Computed values

## NiSi [Pmmn], +1.2% biaxial strain in the (001) plane
PBE results
computed band gap: 0.0 eV
experiment: unstrained NiSi (Pnma): band gap 0 eV (a metal, no gap)

## WS2, sheet, +0.5% uniaxial strain in its plane, at right angles to a shortest lattice vector
r²SCAN results
energy relative to the unstrained cell: 0.301 meV/atom
uniaxial stress, positive in tension: 0.731 N/m